Computed values

Calculations on the titanium platinum selenide TiPtSe4 (P-3m1, No. 164) with PBE yield a density of states within about 0.4 eV of the Fermi energy of 0.305 states/eV per atom.

Calculations on Ge2SiN4 (R3m, No. 160) with PET-MAD-S 1.6 (machine-learned potential) yield a volume per atom of 9 A^3/atom.

Calculations on substitutional Al on the Si site (AlSi) in ZnSiN2 (R3m, No. 160) (1 out of 7) with PBEsol yield a unit cell dimension a of 3.059 angstrom, a lattice parameter c of 15.54 angstrom, an average distance from the impurity site to its closest neighbour of 1.796 angstrom and a volume change per atom of 0.327 %.

Calculations on a neutral Ga vacancy in InGaO3 (R32) (40-atom cell, from the pure elements) with PBEsol yield a defect formation enthalpy ΔH_f of 9.4 eV.

With PBE, we obtain for the (010) surface of Mg2SnO4 (Pbam) (4.9 Å film) (remark: doubtful: it includes the strain energy of another functional's geometry) a γ_surf of 1.3 J m-2.

Calculations on the (010) surface of PdNiGeSi (Pmn21, No. 31) (thickness t = 16.6 Å) with PBE+rVV10L yield a density of states within about 0.2 eV of the Fermi energy of 0.392 states/eV per atom.

With PBEsol, we obtain for NiCu3 (R-3m) a unit cell dimension a of 2.495 angstrom, a lattice parameter c of 24.58 angstrom, a volumetric mass density of 9.373 g/cc, an avg. NN distance r_NN of 2.485 angstrom and a smallest interatomic separation of 2.481 angstrom.

Calculations on a 2D sheet of molybdenum selenide MoSe2 with PBE yield an E_vac − E_VBM of 5.3 eV.

Calculations on a neutral N vacancy (VN) (site 3 of 3) in aluminum scandium nitride AlSc4N5 (R-3m, No. 166) (periodic cell with 40 atoms) with r2SCAN yield a mean outward NN displacement Δr around the defect of 0.060 angstrom and a maximum host-atom displacement Δr_max of 0.062 angstrom.

Calculations on Ti3ZrO8 (Amm2) with PET-MAD-S 1.6 (machine-learned potential) yield a volume per atom of 11 A^3/atom.

With PBE, we obtain for Ag on a lattice site (AgPt) in Pt (1 out of 27) a unit cell dimension a of 3.973 angstrom, a ⟨d_NN⟩ (dopant site, 12-fold coordination) of 2.809 angstrom and a volume change per atom of 0.283 %.

In experiments on Li2TeO4 (P4122), the volume is 10.82 Å³/atom (diffraction). With PBEsol, we obtain for Li2TeO4 (Cmcm, No. 63) a volume per atom of 12 A^3/atom.

Calculations on the (0001) surface of α-quartz GeO2 (P3221) (9.6 Å film) with PBEsol yield an E_vac − E_VBM of 8.3 eV.

Calculations on In2Ga4P3As3 (Cm, No. 8) with PET-OMat-S (machine-learned potential) yield a B_0 of 61 GPa.

With MACE-MPA-0 (machine-learned potential), we obtain for a neutral Se vacancy (VSe) (site 5 of 5) in Cd6Se5Te (P1, No. 1) (24-atom supercell, referenced to the pure elements) a defect formation enthalpy ΔH_f of 2.7 eV.

With WC, we obtain for the (110) surface of zinc-blende GaN (F-43m, No. 216) (thickness t = 4.9 Å) (remark: doubtful: it includes the strain energy of another functional's geometry) a γ_surf of 2.1 J m-2.

With r2SCAN, we obtain for Ti substituting for V in rock-salt VC (Fm-3m) (6.25% Ti) a density of states within about 0.4 eV of the Fermi energy of 0.522 states/eV per atom.

With PET-OMat-S (machine-learned potential), we obtain for the titanium molybdenum nitride TiMoN (I41md, No. 109) a min. optical phonon freq. at Γ (imag. as negative) of 121.8 cm^-1.

Calculations on Al2CS (R-3m) with PET-OMAD-S (machine-learned potential) (remark: without LO-TO splitting) yield a top zone-centre optical mode of 548 cm^-1.

Calculations on a neutral Sn vacancy (VSn) in cubic spinel Cd2SnO4 (periodic cell with 28 atoms) with LAK yield a cell spin magnetic moment of 4 Bohr magnetons and a largest local spin magnetic moment μ_spin of 0.731 Bohr magnetons.

With PBE+D3, we obtain for the (11-20) surface of BaSi2 (P6/mmm) (6.2 Å film) a workfunction of 3.3 eV.

With PBE, we obtain for the (001) surface of B20 CoSi (P213, No. 198) (thickness t = 6.6 Å) (remark: doubtful: it includes the strain energy of another functional's geometry) a γ_surf of 2.1 J m-2.

With r2SCAN, we obtain for Li substituting for Na (site 1 of 4) in Na6Cl5Br (P2/m) (1 in 12) a calculated largest gap near E_F of 5.623 eV and a calculated energy gap between occupied and unoccupied states of 5.623 eV.

Measurements on CaO (Fm-3m) find a band gap of 6.9 eV (rocksalt). With PBE, we obtain for the calcium oxide CaO a calculated bandgap energy of 3.7 eV.